Computed values

PET-OMat-S (machine-learned potential) gives InAl4N5 (space group Imm2) a θ_D from elastic constants of 730.5 K.
In experiments on unstrained Sr2TiO4 (I4/mmm), the highest zone-centre phonon is 578 cm⁻¹ (powder, Raman). r2SCAN meta-GGA predicts that K2NiF4-type Sr2TiO4 (applied [110]–[001] shear of +3.6%) (remark: without LO-TO splitting) has a highest optical phonon frequency at Γ of 565 cm-1.
PET-OMat-S (machine-learned potential) predicts that Hf2NiGa3 (space group R-3m) has a lowest zone-center optical phonon frequency (negative if imaginary) of 81.53 cm-1.
r2SCAN meta-GGA predicts that ScInS2 (space group P63/mmc) has an atomic volume of 22.5 Å³/atom.
r2SCAN meta-GGA gives InB3Sb4 (space group Cm) a lowest zone-center optical phonon frequency (negative if imaginary) of 26.92 cm-1.
r2SCAN meta-GGA gives Ti3Ir2NiGa2Al (space group Amm2) an atomic volume of 14.6 Å³/atom.
DFT (PBEsol) predicts that Y2In3Ga3P8 (space group P3m1) has an atomic volume of 24.5 Å³/atom.
PET-MAD-S 1.6+D3(BJ) (machine-learned potential) gives Mg3SeTe2 (space group I-4m2) an elastic modulus C44 of 21.33 GPa, a Voigt-Reuss-Hill Poisson ratio ν_VRH of 0.336, an aggregate compressional wave velocity V_P of 4.037 km/s, a S-wave velocity of the polycrystalline material of 2.006 km/s and a θ_D from elastic constants of 214.4 K.
MACE-MPA-0 (machine-learned potential) gives Sn3Si2Ge2C3 (space group Cm) a G_VRH of 31.63 GPa, a Hill Young's modulus E_H of 84.03 GPa, a frequency of the highest optical mode at Γ in the computed cell of 554.0 cm-1, an E_mix (ref. Sn3Si4C3 and Sn3Ge4C3, both Cm) of 26.72 meV per atom, a Voigt-Reuss-Hill Poisson ratio ν_VRH of 0.328 and an aggregate compressional wave velocity V_P of 4.682 km/s.
vdW-DF3-opt2 gives InGaTe (space group P3m1) (-2% uniaxial strain parallel to [0001]) an electronic density of states near the Fermi level (within about 0.2 eV) of 0.238 states/eV per atom and a mean Fermi velocity ⟨v_F⟩ of 6.830 10⁵ m/s.
r2SCAN meta-GGA gives triclinic CaGe2O5 (biaxial ε_∥ = +2%, (100) plane) (remark: doubtful: two programs disagree under PBEsol) a ΔE vs. the undeformed cell of 8.433 meV per atom.
DFT (PBEsol) predicts that ordered ScAl0.25Ga0.75 (space group Cm) (20 GPa) (remark: without LO-TO splitting) has a highest optical phonon frequency at Γ of 416 cm-1.